First-principles data

DFT-PBE predicts that fcc elemental ruthenium has a density of electronic states g(E) within roughly 0.2 eV on either side of the Fermi level of 1.107 states/eV per atom, an average Fermi velocity of 6.668 10⁵ m/s, a GH of 190.3 GPa, a polycrystalline Young's modulus (Hill) of 473.6 GPa, an elastic stiffness coefficient c11 of 477.6 GPa and an elastic stiffness coefficient c12 of 224.8 GPa. In experiments on Ru (P63/mmc), the Young's modulus is 414 GPa (annealed). In experiments on Ru (hcp, P63/mmc), the shear modulus is 173 GPa (298 K, annealed). MACE-MPA-0 (machine-learned potential) gives Al5N2P2As (I-4m2, #119) (remark: doubtful: it relaxed to a cell whose proportions differ from the given one's by over 8%) a GH of 36.96 GPa, a polycrystalline Young's modulus (Hill) of 99.19 GPa, an elastic stiffness coefficient c11 of 137.3 GPa, an elastic stiffness coefficient c12 of 70.84 GPa, an elastic stiffness coefficient c13 of 97.63 GPa and an elastic stiffness coefficient c33 of 146.9 GPa. DFT (r2SCAN) predicts that Al2NP (R3m, #160) (under uniaxial strain of -0.8% in the [1-100] direction) has a unit-cell edge length c of 17.39 Å, a mass density of 2.746 g cm⁻³, an average nearest-neighbor distance of 2.022 Å, a shortest Al nearest-neighbour distance of 1.897 Å, a longest Al bond length in the first coordination shell of 2.068 Å and an average transverse strain of 0.191 %. DFT-PBE gives B2 ZrRu (Pm-3m) (at 8 GPa) a density of electronic states g(E) within roughly 0.2 eV on either side of the Fermi level of 0.295 states/eV per atom. HSE03 predicts that Sr2ZnMoO6 (Fm-3m) (+1% uniaxial strain along [001]) has a calculated band gap of 3.17 eV. Experiment gives unstrained Sr2ZnMoO6 (I4/m) a band gap of 2.7 eV (powder, diffuse reflectance). MACE-MPA-0 (machine-learned potential) predicts that cubic zirconium trialuminide has a longitudinal sound speed in the polycrystalline material of 6.726 km s⁻¹, a vt (polycrystal) of 3.845 km s⁻¹ and an elastic Debye temperature θD of 493.3 K. When ZrAl3 (I4/mmm) is measured, the Debye temperature is 575 K (from elastic constants, from measured room-temperature elastic constants). WC predicts that Mo2S2SeTe (P3m1, #156) has a calculated minimum direct band gap of 1.194 eV. MACE-MPA-0 (machine-learned potential) predicts that RbGaH4 (I-4m2, #119) (shear strain of +3% between the [001] and [110] directions) has a total energy per atom referenced to zero strain of -1.019 meV per atom and a stress in shear of -0.446 GPa. DFT-PBEsol gives B2NSb (P-3m1, #164) a density of electronic states g(E) within roughly 0.2 eV on either side of the Fermi level of 0.210 states/eV per atom. GLLB-SC predicts that Cd2SnMgO4 (Pmm2, #25) has a calculated band gap of 1.84 eV. DFT-PBE predicts that ordered In0.5Al0.5N (P3m1, #156) (remark: doubtful: it includes the strain energy of another functional's geometry) has a formation enthalpy of -0.54 eV per atom. DFT (r2SCAN) gives PtNiGeSi (P21) (+3% biaxial strain in the (100) plane) a DOS at EF of 0.452 states/eV per atom. SevenNet-l3i5 (machine-learned potential) predicts that Cs4TlF5 (C2/m, #12) has a formation enthalpy of -2.49 eV per atom. PET-OMat-S (machine-learned potential) predicts that CaCdGeSe3 (P-6, #174) has a formation enthalpy of -0.65 eV per atom. DFT-PBEsol predicts that silver chromium disulfide (R3m, #160) ((0001)-plane biaxial strain: -3%) has a cell parameter a of 3.371 Å, a unit-cell edge length c of 20.48 Å, a mass density of 5.537 g cm⁻³, an average nearest-neighbor distance of 2.355 Å, a shortest S nearest-neighbour distance of 2.328 Å and a longest S bond length in the first coordination shell of 2.647 Å. When unstrained AgCrS2 (R3m) is measured, a = 3.487 Å. DFT-PBE gives Hf3Ta3Al6C10 (P-3m1, #164) (remark: doubtful: it includes the strain energy of another functional's geometry) a formation enthalpy of -0.48 eV per atom.